DFT results

Th3Ir3O11 (space group Pn-3) was studied in r2SCAN, where its maximum local moment m_max equals 0.17 Bohr magnetons, its μ_0M equals 0.06 T, its magnitude of the spin polarisation of the Fermi-level density of states equals 99 % and its energetic preference for ferromagnetism over the lowest-lying alternative ordering equals 4 meV per magnetic atom.

Within r2SCAN, the (0001) surface of Ni2Cu3Zn4Sn (space group R3m) (remark: on the Cu side of (0001), next to Cu and Zn) is found to have a DFT-r2SCAN energy of side-by-side H₂ dissociation products of -0.13 eV.

triclinic Al3 As4 Cu1 Se1 Sn1 (space group P1, #1) was studied in r2SCANh, where its mean atomic volume equals 23.4 A^3/atom.

Within r2SCAN, trigonal Ir1 Se2 (space group P-3m1, #164) is found to have a mean atomic volume of 20.4 A^3/atom. Experimentally, Ir1 Se2 (Pnma) has a volume of 19.35 Å³/atom (diffraction).

Fe5CoGa2 (space group P4/mmm) was studied in r2SCAN, where its mean atomic volume equals 12.1 A^3/atom.

Within r2SCAN, the (010) facet of orthorhombic Ag2 Al6 Au2 Cu6 Ni3 (space group Cmmm, #65) (ISPIN = 1) is found to have an electron work function of 4.22 eV.

Ni10Zn8GeAs2 (space group P-3m1) was studied in r2SCAN, where its magnetic moment per atom equals 0.00 μB per atom.

cubic C3 Lu3 Zr1 (space group I4₁32, #214) was studied in r2SCAN (remark: the magnetic order is undecided), where its maximum local moment m_max equals 0.03 Bohr magnetons, its μ_0M equals 0.10 T and its magnitude of the spin polarisation of the Fermi-level density of states equals 13 %.

The (100) surface of Cu2In2O5 (space group Pna21) was studied in r2SCAN+U+rVV10, where its surface formation energy equals 1.63 J/m^2.

The (0001) surface of Nb5WOs2 (space group R-3m) was studied in r2SCAN, where its electron work function equals 3.36 eV.

Within r2SCAN, the (10-1) facet of monoclinic B5 Ge1 Si1 (space group P2₁/c, #14) is found to have a surface formation energy of 2.22 J/m^2.

orthorhombic La2 N5 Pa2 Ti1 (space group Immm, #71) was studied in r2SCAN, where its magnetic moment per atom equals 0.10 μB per atom.

Within r2SCAN, BaSc2Hf2N5 (space group R-3m) is found to have a calculated density of 8.34 g/cm^3, a decomposition energy (negative if stable) of 56 meV atom⁻¹, a crystal binding energy relative to isolated atoms of 6.56 eV per atom and a density of states at the Fermi energy of 0.16 per eV per atom.

An Y-on-Sc substitution in rhombohedral Ir1 O3 Sc1 (space group R-3, #148) was studied in r2SCAN, against HSE06's band edges, where its donor depth below E_c equals 3.00 eV and its depth of the defect's deepest level from the nearer band edge equals 0.35 eV.

Within r2SCAN, rhombohedral N1 Sc2 Se1 (space group R-3m, #166) is found to have a magnetic moment per atom of 0.00 μB per atom.

monoclinic O5 V2 (space group C2/m, #12) was studied in r2SCAN+D4, where its bulk modulus B_0 equals 55 GPa. Experimentally, O5 V2 (Pmmn) has a bulk modulus of 50 GPa.

Within r2SCAN, hexagonal In2 P3 S6 Zr6 (space group P6₃/m, #176) is found to have a calculated density of 4.68 g/cm^3, a decomposition energy (negative if stable) of 18 meV atom⁻¹, a crystal binding energy relative to isolated atoms of 5.41 eV per atom and a density of states at the Fermi energy of 0.29 per eV per atom.

CaMgAl (space group Imma) was studied in r2SCAN, where its calculated density equals 2.09 g/cm^3, its decomposition energy (negative if stable) equals 35 meV atom⁻¹, its crystal binding energy relative to isolated atoms equals 2.68 eV per atom and its density of states at the Fermi energy equals 0.55 per eV per atom.

Within r2SCAN, cubic Ac2 O7 Sn2 (space group Fd-3m, #227) is found to have an enthalpy of formation of -2.76 eV per atom.

The (10-12) facet of hexagonal Mg3 Sc2 Si3 (space group P6₃/mcm, #193) was studied in r2SCAN, where its surface formation energy equals 1.00 J/m^2.

Within HSE06, tetragonal Cl5 Cs3 Zn1 (space group I4/mcm, #140) is found to have a theoretical minimum vertical gap between the valence and conduction bands of 5.79 eV.

Within r2SCAN, cubic K1 O6 Rb1 W2 (space group Fm-3m, #225) is found to have a magnetic moment per atom of 0.00 μB per atom.

The (110) facet of monoclinic Hf6 La2 N15 Y5 (space group Cm, #8) was studied in r2SCAN, where its surface formation energy equals 1.84 J/m^2.

Within r2SCAN, tetragonal Ga1 Mn1 Nb4 Si2 (space group I4/mcm, #140) is found to have a maximum local moment m_max of 2.90 Bohr magnetons, a μ_0M of 0.00 T, a magnitude of the spin polarisation of the Fermi-level density of states of 0.00 % and an energetic preference for ferromagnetism over the lowest-lying alternative ordering of -29 meV per magnetic atom.